Computed values

Compound; Symmetry; Theory; Remark; Atomic volume [Å3/atom]; experimental value
InGa5Al3Sb3As6; P31m; PBEsol; -; 25; -
Al2AsSb; P3m1; MACE-MPA-0+D3(BJ) (machine-learned potential); -; 26; -
CsRbNaScF6; F-43m; SevenNet-l3i5+D3(BJ) (machine-learned potential); -; 17; -
CoNiSi4; C2/m; PET-OMAD-S (machine-learned potential); -; 13; -
LiCu; P4/mmm; PBE; -; 13; -
ZrSnSi2O8; P1; PBE; -; 19; -
BaCdAsF; P4/nmm; PBEsol; -; 23; -
TaVO5; P2/m; r²SCAN+D3(BJ); doubtful: it relaxed to a cell whose proportions differ from the given one's by over 8%; 15; TaVO5 (Pnma): volume = 16.19 Å³/atom (diffraction)
β-LiPb; -; PET-OMat-S (machine-learned potential); -; 23; volume = 21.84 Å³/atom (diffraction)
TiVO4; I-4m2; PET-OMat-S (machine-learned potential); -; 12; -
LaYSi; I4/mmm; PBEsol; -; 27; -
Al2In2Sb3N; Cmm2; PBEsol; -; 26; -
K2Bi3Pb; R-3m; vdW-DF-cx; -; 36; -
chalcopyrite LiInSe2; -; PBE; -; 27; -
Y2PS; P4/mmm; SevenNet-0 (machine-learned potential); -; 22; -
SrInAl2Sb; P3m1; PBEsol; -; 28; -